Calculated properties

LuAu2 (I4/mmm) by r2SCAN meta-GGA => mean atomic volume 20 Å³/atom
rhombohedral CsRhSeS (R3m) by r2SCAN+rVV10 => mean atomic volume 24 Å³/atom
orthorhombic LaRuGeSi (Cmcm) by r2SCAN meta-GGA => mean atomic volume 20 Å³/atom
hexagonal Zr$_{6}$TcTe$_{2}$ (P$\bar{6}$2m) by r2SCAN meta-GGA => mean atomic volume 22 Å³/atom
BaNiO3-type BaTiSe$_{3}$ by rev-vdW-DF2 => mean atomic volume 25 Å³/atom
tetragonal LaPt$_{2}$Be$_{2}$C (I4/mmm) by DFT (PBEsol) => mean atomic volume 15 Å³/atom
monoclinic Li$_{3}$TlCl$_{6}$ (C2/m) by r2SCAN meta-GGA => mean atomic volume 22 Å³/atom
monoclinic RbTl$_{2}$Cr$_{3}$O$_{12}$ (C2/m) by r2SCAN+rVV10 => mean atomic volume 16 Å³/atom
PbFCl-type ZrOS by r2SCAN+rVV10 => mean atomic volume 14 Å³/atom; vs expt.: ZrOS (P213): volume 15.40 Å³/atom (diffraction)
cubic AcTe (Fm$\bar{3}$m) by DFT (PBEsol) => mean atomic volume 36 Å³/atom
orthorhombic CaMgCu (Pnma) by r2SCAN+rVV10 => mean atomic volume 22 Å³/atom
tetragonal ordered PtGa$_{0.5}$Al$_{1.5}$ (P$\bar{4}$m2) by r2SCAN+rVV10 => mean atomic volume 17 Å³/atom
orthorhombic Cd$_{2}$WO$_{4}$F$_{2}$ (Fmm2) by r2SCAN+rVV10 => mean atomic volume 14 Å³/atom
orthorhombic Ra$_{2}$AuTl (Amm2) by r2SCAN meta-GGA => mean atomic volume 40 Å³/atom
rhombohedral BiSiF$_{6}$ (R32) by r2SCAN+rVV10 => mean atomic volume 12 Å³/atom
monoclinic RbICl$_{4}$ (C2/c) by r2SCAN+rVV10 => mean atomic volume 30 Å³/atom